Calculations on KBS₂O₈ (C2) with r2SCAN yield a volume per atom of 13.0 Å³/atom.

As measured, NdB4 (P4/mbm) has a volume of 10.56 Å³/atom (diffraction). Calculations on NdB₄ (P4/mbm) with PBE yield a volume per atom of 10.8 Å³/atom.

When SrSeO3 (P21/m) is measured, the volume is 15.29 Å³/atom (295 K, diffraction). Calculations on SrSeO3 (Pnma) with PBE yield a volume per atom of 16.1 Å³/atom.

With r2SCAN, we obtain for Rb₂Sr₄PbBi₂ (P3̄m1) a volume per atom of 46.8 Å³/atom.

With r2SCAN+U, we obtain for ZnFe₅O₈ (P222₁) a volume per atom of 10.7 Å³/atom.

With r2SCAN, we obtain for Li₂CoS₂ (Cm) a volume per atom of 17.3 Å³/atom.

Experimentally, K3SbS4 (Cmc21) has a volume of 29.12 Å³/atom (diffraction). Calculations on K3SbS4 (I-43m) with PBE yield a volume per atom of 30.4 Å³/atom.

Calculations on Sr₂MnReO₆ (R3̄) with r2SCAN+U yield a volume per atom of 12.8 Å³/atom.

Calculations on Be₅BCN₃ (P6̄m2) with HSE06 yield a volume per atom of 6.7 Å³/atom.

Calculations on Lu₂S₂ICl (P2/c) with r2SCANh yield a volume per atom of 32.8 Å³/atom.

Calculations on Pa₂UMo (Fm3̄m) with PBE yield a volume per atom of 21.3 Å³/atom.

With r2SCAN+rVV10, we obtain for KNiSe₂ (R3̄m) a volume per atom of 21.9 Å³/atom.

With PBE0, we obtain for cubic fluoroperovskite NaBeF₃ a volume per atom of 8.7 Å³/atom.

With r2SCAN, we obtain for Zr₄RuRh (I422) a volume per atom of 20.2 Å³/atom.

Calculations on CdGa₄Sb₄Te (Imm2) with r2SCAN+rVV10 yield a volume per atom of 29.6 Å³/atom.

Calculations on LiMgNb₂B₆ (R3m) (spin-restricted) with r2SCAN yield a volume per atom of 10.5 Å³/atom.

Calculations on RbCaBr₃ (Pnma) with r2SCAN+rVV10 yield a volume per atom of 34.1 Å³/atom.

Calculations on PbSnSeS (Pmc2₁) with r2SCAN+rVV10 yield a volume per atom of 26.5 Å³/atom.

As measured, Ba3Ge2N2 (P21/m) has a volume of 25.83 Å³/atom (diffraction). Calculations on Ba₃Ge₂N₂ (P2₁/m) with PBE yield a volume per atom of 26.4 Å³/atom.

With r2SCAN, we obtain for Ba₂ScReO₆ (Fm3̄m) a volume per atom of 13.6 Å³/atom.

Calculations on CsHg2AlS4 (I-42d) with PBE yield a volume per atom of 33.9 Å³/atom.

Experiment gives FeBe2 (P63/mmc) a volume of 8.84 Å³/atom (diffraction). With PBE, we obtain for FeBe₂ (P6̄2m) a volume per atom of 8.4 Å³/atom.

Calculations on Cr2TeSeBr (Pnma) with r2SCAN yield a volume per atom of 24.5 Å³/atom.

Calculations on NiTh₂N₃ (Immm) with r2SCAN yield a volume per atom of 14.2 Å³/atom.

With r2SCAN, we obtain for Ba2MgF6 (P63mc) a volume per atom of 14.5 Å³/atom.

With r2SCAN, we obtain for VRh₂Al₂ (P4mm) a volume per atom of 13.4 Å³/atom.

With r2SCAN+U, we obtain for Na₃Ni₅O₁₀Br₂ (P1) a volume per atom of 14.8 Å³/atom.

Calculations on Na₃GaGeO₅ (Pna2₁) with r2SCAN yield a volume per atom of 13.5 Å³/atom.

With PBE, we obtain for LiFe₆Ge₆ (P6/mmm) a volume per atom of 13.4 Å³/atom.

With HSE06, we obtain for CaMnTc₂O₆ (R3) a volume per atom of 12.0 Å³/atom.

Calculations on Na₂MoPdAs₂ (P4̄m2) with r2SCAN yield a volume per atom of 20.1 Å³/atom.

With r2SCAN+rVV10, we obtain for LiAs₄O₆Cl (R3̄m) a volume per atom of 17.7 Å³/atom.